Calculated properties

* CaF2 (Pnma, #62): SevenNet-l3i5 (machine-learned potential) formation energy per atom -3.92 eV per atom [measured: CaF2 (Fm-3m): formation enthalpy = -290.2 kcal/mol, or -4.195 eV/atom (298 K)]
* Ni2B (I4/mcm): PBE+rVV10L (remark: doubtful: it includes the strain energy of another functional's geometry) formation energy per atom -0.30 eV per atom [measured: formation enthalpy = -63.8 kJ/mol (tetragonal, 298 K)]
* CILa (C2/m, #12), isolated sheet, 1 ML: PBE+D3 (remark: doubtful: it includes the strain energy of another functional's geometry) formation energy per atom -1.03 eV per atom
* AlAs3In2 (P3m1, #156): PET-OMat-S (machine-learned potential) formation energy per atom -0.29 eV per atom
* Ge5Sn (C2/m, #12): LDA (remark: doubtful: it includes the strain energy of another functional's geometry) formation energy per atom 0.04 eV per atom
* B8Nb2TiZr (Cmmm, #65): PBE formation energy per atom -0.88 eV per atom
* HfS2Te2Zr (Pm, #6): LDA (remark: doubtful: it includes the strain energy of another functional's geometry) formation energy per atom -1.33 eV per atom
* Mg6SiSn2 (Immm): PBE formation energy per atom -0.17 eV per atom
* MoS4Se2W2 (Cm, #8): rev-vdW-DF2 (remark: doubtful: it includes the strain energy of another functional's geometry) formation energy per atom -0.90 eV per atom
* 1T-CoTe2: LDA (remark: doubtful: it includes the strain energy of another functional's geometry) formation energy per atom -0.27 eV per atom [measured: CoTe2 (Pnnm): formation enthalpy = -19.5 kcal/mol (measured at 603-723 K, corrected to 298 K with estimated heat capacity change, emf cell)]
* C14 Mg2Y: PET-MAD-S 1.6 (machine-learned potential) formation energy per atom -0.13 eV per atom [measured: formation enthalpy = -42.61 kJ/mol (calorimetry)]
* In2Ga2SbP3 (R3m): SevenNet-l3i5 (machine-learned potential) formation energy per atom -0.24 eV per atom
* Ga2In2SSe3 (Cm, #8), isolated sheet, 1 ML: PET-OMat-S+D3(BJ) (machine-learned potential) formation energy per atom -0.47 eV per atom
* MoO6W (Pmc2_1, #26): rev-vdW-DF2 formation energy per atom -2.15 eV per atom
* TaNbC2 (P-6m2): LDA (remark: doubtful: it includes the strain energy of another functional's geometry) formation energy per atom -0.45 eV per atom
* α-GeSe (Pnma), sheet, 1 layer: rev-vdW-DF2 formation energy per atom -0.12 eV per atom
* Li6NaSc (R-3m, #166): RPBE (remark: doubtful: it includes the strain energy of another functional's geometry) formation energy per atom 0.14 eV per atom
* AgAsK2 (Cmcm, #63): PBE formation energy per atom -0.41 eV per atom
* Ge2O8TiZr (P2/m, #10): vdW-DF-C09 (remark: doubtful: it includes the strain energy of another functional's geometry) formation energy per atom -2.59 eV per atom
* beta-tridymite O2Si: PBE (remark: doubtful: it includes the strain energy of another functional's geometry) formation energy per atom -2.72 eV per atom [measured: O2Si (phase not stated): formation enthalpy = -910.9 kJ/mol (298.15 K, solid)]
* Se4TiZr (P2/m, #10), isolated sheet, 1 ML: LDA (remark: doubtful: it includes the strain energy of another functional's geometry) formation energy per atom -1.20 eV per atom
* Re2Ti (P6_3/mmc, #194): r2SCAN formation energy per atom -0.26 eV per atom
* Mo3Re (P4/mmm, #123): SevenNet-l3i5 (machine-learned potential) formation energy per atom 0.03 eV per atom
* GeSb2SeTe3 (R3m, #160), isolated sheet, 1 ML: r2SCAN (remark: doubtful: it includes the strain energy of another functional's geometry) formation energy per atom -0.10 eV per atom
* rhombohedral Sb2Se3, isolated sheet, 1 ML: LDA (remark: doubtful: it includes the strain energy of another functional's geometry) formation energy per atom -0.19 eV per atom
* CK2Sn2Te (P3m1, #156): PBEsol formation energy per atom 0.25 eV per atom
* Co2FeNi2Pd3 (Pm, #6): MACE-MPA-0 (machine-learned potential) formation energy per atom 0.02 eV per atom
* pilsenite (Bi4Te3): PBEsol formation energy per atom -0.16 eV per atom
* CuSn4 (Ccce): MACE-MPA-0 (machine-learned potential) formation energy per atom 0.03 eV per atom
* Al3BGaIn4N12Sc3 (P3, #143): BLYP (remark: doubtful: it includes the strain energy of another functional's geometry) formation energy per atom -0.94 eV per atom
* Ni2Pt (P2/m, #10): PBEsol formation energy per atom -0.05 eV per atom
* Pb3SnGe2P6 (P31m): r2SCAN (remark: doubtful: it includes the strain energy of another functional's geometry) formation energy per atom 0.05 eV per atom